{"compound": "Co3IrSi8", "space_group": "No. 65", "method": "GFN1-xTB (tight binding)", "remark": "without LO-TO splitting", "top optical phonon [cm-1]": 403}
{"compound": "γ-tellurium dioxide", "system": "+0.8% uniaxial strain along [100]", "method": "PBE+D3(BJ)", "theoretical smallest direct gap [eV]": 2.996, "experiment": "unstrained TeO2 (alpha-TeO2 (paratellurite), P41212): smallest direct gap 3.79 eV (powder, diffuse reflectance spectroscopy)"}
{"compound": "ZrTi6N7", "space_group": "No. 166", "system": "+1.5% uniaxial strain along [1-100], other dimensions held", "method": "PET-OMAD-S (machine-learned potential)", "energy relative to the unstrained cell [meV/atom]": 3.122, "uniaxial stress, positive in tension [GPa]": 6.687}
{"compound": "SiNiGe", "space_group": "No. 194", "method": "PBEsol", "volume [Å³/atom]": 14}
{"compound": "LaZrBr2", "space_group": "No. 160", "system": "-1% biaxial strain in the (0001) plane", "method": "LDA", "mean Fermi velocity [10⁵ m/s]": 1.106, "energy relative to the unstrained cell [meV/atom]": 1.169, "mean in-plane stress, positive in tension [GPa]": -0.804}
{"compound": "copper(III) oxide", "space_group": "No. 224", "method": "r2SCAN", "density of states within about 0.2 eV of the Fermi level [states/eV per atom]": 0.844}
{"compound": "Pt2BeGe", "space_group": "No. 225", "method": "PBEsol", "volume [Å³/atom]": 13}
{"compound": "PdRu3SiGe3", "space_group": "Pm", "method": "SevenNet-0 (machine-learned potential)", "volume [Å³/atom]": 15}
{"compound": "BaSnN3", "space_group": "No. 221", "system": "at 1.5 GPa", "method": "PBE", "lattice constant a [Å]": 4.275, "density [g/cm³]": 6.335, "mean distance to the nearest neighbour [Å]": 2.315, "shortest distance from N to its first shell of neighbours [Å]": 2.138, "longest distance from N to its first shell of neighbours [Å]": 2.138, "change in volume [%]": -1.357}
{"compound": "Zn2Hg2SeTe3", "space_group": "Cm", "method": "Stillinger-Weber (force field)", "bulk modulus [GPa]": 52}
{"compound": "TiNb3Al2C2", "space_group": "No. 156", "system": "-1.2% biaxial strain in the (0001) plane", "method": "PBEsol", "strain normal to the (0001) plane [%]": 0.835}
{"compound": "Zr4S5Se3", "space_group": "No. 6", "method": "PBE+D3(BJ)", "theoretical band gap [eV]": 0.4}
{"compound": "Ba2RuNbO6", "space_group": "No. 123", "system": "+1% biaxial strain in the (001) plane", "method": "r2SCAN", "net moment [μB/atom]": 0.1}
{"compound": "Al2AsP", "space_group": "No. 115", "method": "PBE+D3(BJ)", "volume [Å³/atom]": 21}
{"compound": "silicon carbide", "space_group": "No. 156", "method": "HSEsol", "theoretical band gap [eV]": 2.6, "experiment": "SiC (phase not stated): band gap 2.86 eV (298 K, one of two polymorphs)"}
{"compound": "InGa3P4", "space_group": "No. 156", "method": "TPSS", "theoretical band gap [eV]": 0.9}
{"compound": "VCoNiSi6", "space_group": "I4mm", "system": "+2% biaxial strain in the (001) plane", "method": "PBE", "strain normal to the (001) plane [%]": -2.012}
{"compound": "SnCO4", "space_group": "No. 5", "method": "r2SCAN", "hole mass (harmonic mean over directions) [m_e]": 4.678}
{"compound": "Pb3F5I", "space_group": "No. 36", "system": "at 4.5 GPa", "method": "PBE0@PBE", "theoretical band gap [eV]": 4.7}
{"compound": "MgZnIn4O8", "space_group": "No. 216", "method": "r2SCAN", "remark": "doubtful", "hole mass (harmonic mean over directions) [m_e]": 1.661}
{"compound": "Hf2SnSiO8", "space_group": "No. 119", "system": "-4.5% biaxial strain in the (110) plane", "method": "LAK", "mean electron mass [m_e]": 0.59}
{"compound": "Ti2AgIn", "space_group": "No. 99", "system": "+1% uniaxial strain along [100]", "method": "LDA", "volume [Å³/atom]": 17}
{"compound": "LaYAl2O6", "space_group": "No. 121", "method": "AM05", "remark": "doubtful", "hole mass (harmonic mean over directions) [m_e]": 1.082}
{"compound": "Al2NP", "space_group": "No. 160", "system": "+2.4% biaxial strain in the (0001) plane, other dimensions held", "method": "PBEsol", "lowest optical phonon at the zone centre (negative if imaginary) [cm⁻¹]": 150.2}